Computed values

formula  symmetry  system  theory  remark  result  measured
MoLi$_4$O$_5$  P$\bar{1}$  Br$_\text{O}$ (site 2 of 5), substitution level 1/20  BEEF-vdW  -  computed maximum bandgap in the neighbourhood of the Fermi energy 2.182 eV; computed energy of the lowest unoccupied state relative to the highest occupied state 0.599 eV  -
Ba2LaCu5S6  C2/m  neutral S vacancy (3-fold site), 42-atom cell  HSE06  -  computed maximum bandgap in the neighbourhood of the Fermi energy 1.518 eV; computed energy of the lowest unoccupied state relative to the highest occupied state 1.518 eV  -
cobalt metaborate  C2/c  Ga$_\text{Co}$, doped with 25% gallium  HISS  not the ground state; doubtful  computed maximum bandgap in the neighbourhood of the Fermi energy 2.923 eV  -
BaGe2  Pnma  -  PBEsol  -  computed maximum bandgap in the neighbourhood of the Fermi energy 0.400 eV; computed energy of the lowest unoccupied state relative to the highest occupied state 0.400 eV  band gap 1.0 eV (orthorhombic)
β-Ga2Se3  Cc  -  B1WC  -  computed maximum bandgap in the neighbourhood of the Fermi energy 2.072 eV; computed energy of the lowest unoccupied state relative to the highest occupied state 2.072 eV  band gap 1.98 eV (β, 300 K, electrical)
antifluorite dimagnesium carbide  -  -  revTPSS  -  computed maximum bandgap in the neighbourhood of the Fermi energy 0.606 eV; computed energy of the lowest unoccupied state relative to the highest occupied state 0.606 eV  -
ordered GaP$_{0.5}$Sb$_{0.5}$  P1  Cd$_\text{Ga}$ (site 4 of 6), substitution level 1/12  HSE06  -  computed maximum bandgap in the neighbourhood of the Fermi energy 0.481 eV; computed energy of the lowest unoccupied state relative to the highest occupied state 0.000 eV  -
AgScNa$_2$F$_6$  R3  O$_\text{F}$ (4-fold site), substitution level 1/24  HSE06  -  computed maximum bandgap in the neighbourhood of the Fermi energy 2.570 eV; computed energy of the lowest unoccupied state relative to the highest occupied state 2.570 eV; M$_{tot}$ per cell 1 Bohr magnetons; maximum atom-resolved spin moment 0.644 Bohr magnetons  -
ZrMg$_6$S$_8$  I4/mmm  -  DD-PBE0  -  computed maximum bandgap in the neighbourhood of the Fermi energy 3.083 eV; computed energy of the lowest unoccupied state relative to the highest occupied state 3.083 eV  -
WMo3S6Te2  Pm  neutral Mo vacancy (site 3 of 3), 24-atom cell  HSE06  -  computed maximum bandgap in the neighbourhood of the Fermi energy 0.846 eV; computed energy of the lowest unoccupied state relative to the highest occupied state 0.846 eV  -
Bi2Se3O10  C2/c  Cd substituting for Bi, 1 in 4  HSE12  -  computed maximum bandgap in the neighbourhood of the Fermi energy 3.433 eV; computed energy of the lowest unoccupied state relative to the highest occupied state 1.893 eV; M$_{tot}$ per cell 1 Bohr magnetons; maximum atom-resolved spin moment 0.264 Bohr magnetons  -
barium tungstate  C2/c  P$_\text{O}$, substitution level 1/16  PBEsol  -  computed maximum bandgap in the neighbourhood of the Fermi energy 1.921 eV; computed energy of the lowest unoccupied state relative to the highest occupied state 0.428 eV  -
BaGeAs$_2$O$_8$  C2/m  neutral V$_\text{O}$ (site 1 of 3), cell size N$_{atoms}$ = 36  PBE0  -  computed maximum bandgap in the neighbourhood of the Fermi energy 4.621 eV; computed energy of the lowest unoccupied state relative to the highest occupied state 4.621 eV  -
ordered Mg$_{0.5}$Cd$_{0.5}$Te  R3m  -  mBJ  -  computed maximum bandgap in the neighbourhood of the Fermi energy 2.183 eV; computed energy of the lowest unoccupied state relative to the highest occupied state 2.183 eV  -
3R-silver aluminate  -  Cr$_\text{Ag}$, doped with 7.69% chromium  DD-r²SCANH  -  computed maximum bandgap in the neighbourhood of the Fermi energy 1.748 eV; computed energy of the lowest unoccupied state relative to the highest occupied state 1.748 eV; M$_{tot}$ per cell 5 Bohr magnetons; maximum atom-resolved spin moment 3.539 Bohr magnetons  undoped AgAlO2 (R-3m): optical gap 3.6 eV (powder, diffuse reflectance)
Rh2O3(II)-type alumina  -  -  Hartree-Fock  -  computed maximum bandgap in the neighbourhood of the Fermi energy 17.28 eV; computed energy of the lowest unoccupied state relative to the highest occupied state 17.28 eV  Al2O3 (hR10, R-3c): band gap 8.7 eV (ceramic, >99% purity)
SnMnAg$_2$S$_4$  I$\bar{4}$  Bi$_\text{Sn}$, substitution level 1/4  HSE06  -  computed maximum bandgap in the neighbourhood of the Fermi energy 0.853 eV; computed energy of the lowest unoccupied state relative to the highest occupied state 0.479 eV; M$_{tot}$ per cell 1 Bohr magnetons; maximum atom-resolved spin moment 4.419 Bohr magnetons  undoped SnMnAg2S4 (monoclinic): band gap 2.0 eV
Cs$_2$Sr$_2$AsBi  P4mm  neutral As$_\text{i}$, cell size N$_{atoms}$ = 24  GW (G0W0@r²SCAN)  -  computed maximum bandgap in the neighbourhood of the Fermi energy 0.843 eV; computed energy of the lowest unoccupied state relative to the highest occupied state 0.843 eV  -
AlIn$_7$PAs$_7$  Pmm2  -  HSE06  -  computed maximum bandgap in the neighbourhood of the Fermi energy 0.742 eV; computed energy of the lowest unoccupied state relative to the highest occupied state 0.742 eV  -
β-lutetium pyrosilicate  -  Se$_\text{Si}$, substitution level 1/6  DD-r²SCANH  -  computed maximum bandgap in the neighbourhood of the Fermi energy 7.021 eV; computed energy of the lowest unoccupied state relative to the highest occupied state 7.021 eV  undoped Lu2Si2O7 (C2/m): optical gap 7.15 eV (10 K, exciton peak in synchrotron VUV luminescence excitation)
AlInSc$_2$N$_4$  Cmmm  neutral V$_\text{N}$ (next to 2 Al, 2 In and 2 Sc), cell size N$_{atoms}$ = 48  HSE06  -  computed maximum bandgap in the neighbourhood of the Fermi energy 1.566 eV; computed energy of the lowest unoccupied state relative to the highest occupied state 0.000 eV  -
AlGaB$_2$As$_4$  Amm2  -  LDA  -  computed maximum bandgap in the neighbourhood of the Fermi energy 0.732 eV; computed energy of the lowest unoccupied state relative to the highest occupied state 0.732 eV  -
Al$_2$Ga$_3$In$_3$P$_8$  Pm  -  HSE06  -  computed maximum bandgap in the neighbourhood of the Fermi energy 1.899 eV; computed energy of the lowest unoccupied state relative to the highest occupied state 1.899 eV  -
lithium niobate  Pm  F$_\text{O}$ (2-fold site), substitution level 1/18  AM05  -  computed maximum bandgap in the neighbourhood of the Fermi energy 1.848 eV; computed energy of the lowest unoccupied state relative to the highest occupied state 0.000 eV  undoped LiNbO3 (R3c): optical gap 3.68 eV (direct, stoichiometric composition)
SiO2  C2  -  HSE06  -  computed maximum bandgap in the neighbourhood of the Fermi energy 7.570 eV; computed energy of the lowest unoccupied state relative to the highest occupied state 7.570 eV  SiO2 (amorphous, fused silica): band gap 9.0 eV (298 K)
Sc$_2$YN$_3$  Cmcm  P$_\text{N}$ (next to 2 Sc and 3 Y), substitution level 1/18  PBEsol  -  computed maximum bandgap in the neighbourhood of the Fermi energy 0.952 eV; computed energy of the lowest unoccupied state relative to the highest occupied state 0.952 eV  -
ZnIn2VO6  P1  neutral V-on-In antisite (site 1 of 2), 30-atom cell  HSE06  doubtful  computed maximum bandgap in the neighbourhood of the Fermi energy 2.344 eV  -
KNbO3  Amm2  -  r²SCAN+rVV10  -  computed maximum bandgap in the neighbourhood of the Fermi energy 2.407 eV; computed energy of the lowest unoccupied state relative to the highest occupied state 2.407 eV  -
ZrSrGe$_2$O$_7$  C2  Sb$_\text{Ge}$, substitution level 1/6  LC-ωPBE  doubtful  computed maximum bandgap in the neighbourhood of the Fermi energy 7.052 eV  -
Zn8SSe7  P3m1  neutral Se vacancy (site 5 of 7), 48-atom cell  HSE06  -  computed maximum bandgap in the neighbourhood of the Fermi energy 2.318 eV; computed energy of the lowest unoccupied state relative to the highest occupied state 2.318 eV  -
ScSeCl  -  neutral V$_\text{Sc}$ in a sheet, cell size N$_{atoms}$ = 36  HSE06  -  computed maximum bandgap in the neighbourhood of the Fermi energy 1.242 eV; computed energy of the lowest unoccupied state relative to the highest occupied state 0.959 eV; M$_{tot}$ per cell 1 Bohr magnetons; maximum atom-resolved spin moment 0.552 Bohr magnetons  -
AlInLi$_2$Se$_4$  I$\bar{4}$2m  -  DD-RSH-CAM  -  computed maximum bandgap in the neighbourhood of the Fermi energy 3.137 eV; computed energy of the lowest unoccupied state relative to the highest occupied state 3.137 eV  -